Calculated properties

crystal & symmetry & system & measured & theory & remark & result \\
\hline
monoclinic MgPb4SnS6 & P2/m & (110) surface, film 7.2 angstroms in thickness & - & HSE06 hybrid DFT & - & E_vac − E_CBM 3.5 eV \\
silver & - & slab model of the (10-10) surface, around 7 Å in thickness & - & DFT (PBEsol) & - & WF 4.5 eV \\
orthorhombic Ga2AlPAs2 & Imm2 & Al_Ga[0] center, 30-site supercell, all Δμ = 0 relative to the elemental phases & - & PET-OMat-S (machine-learned potential) & - & defect formation energy -0.3 eV \\
rhombohedral Ti2Mo2C3 & R3m & Mo_Ti[0] center (site 2 of 2), 28-site supercell, all Δμ = 0 relative to the elemental phases & - & SevenNet-l3i5 (machine-learned potential) & - & defect formation energy 1.1 eV \\
orthorhombic SiSn & Pmma & (100) surface, film thickness: 12.4 Å, termination: H & - & DFT-LDA & - & ionisation energy 4.5 eV \\
tetragonal rutile tin dioxide & - & - & band gap 3.62 eV (rutile, 298 K) & PBEsol+D3(BJ) & - & computed max. energy gap near EF 0.525 eV; computed electronic gap between occupied and empty levels 0.525 eV \\
Cr2GaC MAX phase & P63/mmc & - & - & DFT (PBEsol) & - & electronic density of states near the Fermi level (within about 0.2 eV) 0.819 states/eV per atom \\
δ-GaSe & P63mc & sheet, 2 layers & GaSe (P-6m2): ionisation energy 5.4 eV (ultraviolet photoemission in ultrahigh vacuum) & HSE06@PBE & - & ionisation energy 5.8 eV \\
orthorhombic Sc2Ta2Al3 & Cmmm & Ta_Al[0] center, 28-atom simulation cell & - & DFT (PBEsol) & - & average outward relaxation of the first-neighbor shell around the defect -0.002 Å; max. displacement of host atoms 0.038 Å \\
Li5CuO2S & P4/mmm & Cl substituting for S, 1 in 4 & - & DFT (PBE) & doubtful: the moment doesn't fit the electron count, so bands are partly filled on this k-mesh & net spin magnetic moment per cell 0.703 Bohr magnetons; highest spin magnetic moment among all atomic sites 0.014 Bohr magnetons \\
AgCoO2 & R-3m & - & a = 2.873, c = 18.336 Å (3-layer polytype, powder) & DFT (PBEsol) & - & unit cell dimension a 2.843 Å; cell length c 18.34 Å \\
orthorhombic iron diantimonide & Pnnm & (001) surface, film 4.7 angstroms in thickness & - & DFT (PBEsol) & - & γ_surf 1.0 J/m2 \\